DFT results

| compound | symmetry | case | functional | remark | Debye temperature derived from elastic moduli [K] | observed |
|---|---|---|---|---|---|---|
| ordered In0.5Ga0.5N | R3m | +3% uniaxial strain along [0001] | GGA-PBEsol | - | 459.4 | - |
| ZrScN2 | Pmmn | 2 + 2 superlattice | GGA-PBEsol | - | 800.5 | - |
| α-Ca | - | - | GGA-PBE | - | 225.0 | Debye temperature = 230 K (compiled low-temperature limit) |
| ScIn2AlN4 | Cmmm | - | GGA-PBEsol | - | 621.9 | - |
| intermetallic RhNiTi2 | P4/mmm | - | GGA-PBEsol | - | 355.8 | - |
| intermetallic LaGa2 | P6/mmm | - | DFT-LDA | - | 337.0 | - |
| HfVB2 | P4/mmm | - | r²SCAN | - | 533.3 | - |
| ZnSiN2 | R3m | - | GGA-PBEsol | - | 666.2 | - |
| calcium lead sulfide (CaPbS2) | P4/mmm | - | GGA-PBE | - | 283.3 | - |
| intermetallic TaW2 | I4/mmm | - | GGA-PBEsol | - | 345.7 | - |
| alpha-Ta2C | P-3m1 | - | GGA-PBEsol | - | 435.4 | - |
| hcp Hf | P63/mmc | - | GGA-PBEsol | - | 240.0 | Debye temperature = 252 K (hex) |
| hafnium molybdenum nitride (HfMoN) | P3m1 | - | r²SCAN | - | 457.1 | - |
| scheelite-type MoPbO4 | - | - | GGA-PBEsol | - | 267.5 | Debye temperature = 190 K (scheelite, from elastic constants) |
| CuAu-ordered Ga2PAs | P-4m2 | - | GGA-PBEsol | - | 376.8 | - |
| intermetallic Mg5Al3 | Amm2 | - | GGA-PBEsol | doubtful | 416.9 | - |
| hcp Os | - | at 6 GPa | GGA-PBEsol | - | 494.2 | Os (hexagonal, P63/mmc) at ambient pressure: Debye temperature = 500 K |
| AlBaSiH | Cm | - | PET-OMAD-S (machine-learned potential) | - | 368.0 | - |
| WC-type TaC | - | - | GGA-PBEsol | - | 475.3 | TaC (NaCl type, Fm-3m): Debye temperature = 459 K (298 K, diffraction, X-ray Debye-Waller factors) |
| intermetallic Ir2CuAl | P3m1 | - | r²SCAN | - | 400.2 | - |
| D022 Ni3V | I4/mmm | - | GGA-PBEsol | - | 541.2 | - |
| AlB2-type YB2 | - | - | GGA-PBEsol | - | 799.7 | - |
| Na4HI3 | Pm-3m | - | GGA-PBEsol | - | 182.8 | - |
| intermetallic Al3Ag | P4/mmm | on the lattice of Ru3Ag | GGA-PBEsol | - | 481.7 | - |
| titanium tungsten nitride (TiWN) | P3m1 | - | GGA-PBEsol | - | 513.0 | - |
| barium cadmium oxide (Ba3CdO4) | Pm-3m | - | PET-OMAD-S (machine-learned potential) | - | 316.1 | - |
| In | Cmce | - | PET-OMAD-S (machine-learned potential) | - | 154.5 | In (I4/mmm): Debye temperature = 108 K (low-temperature value) |
| intermetallic Ru3Ni | P-6m2 | - | GGA-PBEsol | - | 525.1 | - |
| TiNbCAs | P4/mmm | - | r²SCAN+D3(BJ) | - | 565.4 | - |
| NiCuRu | P3m1 | - | r²SCAN | - | 449.7 | - |
| niobium carbide (NbC) | P-6m2 | - | GGA-PBEsol | - | 551.6 | NbC (Fm-3m): Debye temperature = 742 K (from elastic constants, per gram-atom basis, average or preferred value) |
| B3N2P | I-4m2 | - | AM05 | - | 1452 | - |